Volume: calculated and measured

C10H12CdN10O12 (P-1): expt.: 10.02 Å³/atom (295 K, diffraction) | calculated: r2SCAN+rVV10 9.39 Å³/atom
GdNiSn (Pnma): expt.: 20.76 Å³/atom (diffraction) | calculated: GGA-PBE 20.99 Å³/atom; r²SCAN 20.62 Å³/atom; PBE+U 20.99 Å³/atom
KLaPdO3 (C2/m): expt.: 15.97 Å³/atom (294 K, diffraction) | calculated: r2SCAN+rVV10 15.72 Å³/atom; SevenNet-l3i5 (machine-learned potential) 16.64 Å³/atom; r²SCAN 16.02 Å³/atom; GGA-PBE 16.56 Å³/atom; MACE-MPA-0 (machine-learned potential) 16.79 Å³/atom
O3-type NaRuO2: expt.: 10.84 Å³/atom (diffraction) | calculated: r2SCAN+rVV10 10.61 Å³/atom; GGA-PBE 11.11 Å³/atom; PET-OMat-S+D3(BJ) (machine-learned potential) 10.72 Å³/atom; PET-OMat-S (machine-learned potential) 11.07 Å³/atom
ethanol (C2H6O) (Pc): expt.: 8.29 Å³/atom (87 K, diffraction) | calculated: r2SCAN+rVV10 7.6 Å³/atom
C16H8Br4I3S12 (P-1): expt.: 18.14 Å³/atom (293 K, diffraction) | calculated: r2SCAN+rVV10 17.59 Å³/atom
Ce3Si2S8Cl (C2/c): expt.: 23.45 Å³/atom (diffraction); 23.35 Å³/atom (diffraction) | calculated: r²SCAN 23.77 Å³/atom
C6H12N10O3 (P-1): expt.: 9.40 Å³/atom (296 K, diffraction) | calculated: r2SCAN+rVV10 9.08 Å³/atom
B2 YbAu: expt.: 22.62 Å³/atom (diffraction); 23.02 Å³/atom (diffraction) | calculated: r²SCAN 22.59 Å³/atom; r2SCAN+rVV10 22.09 Å³/atom
C7H8Cl3N4ORe (P-1): expt.: 12.35 Å³/atom (293 K, diffraction) | calculated: r2SCAN+rVV10 11.81 Å³/atom
Dy2InGe2 (P4/mbm): expt.: 22.20 Å³/atom (120 K, diffraction) | calculated: GGA-PBE 22.99 Å³/atom; r²SCAN 22.51 Å³/atom
C7H11ClN2O2S (P-1): expt.: 10.19 Å³/atom (100 K, diffraction) | calculated: r2SCAN+rVV10 9.81 Å³/atom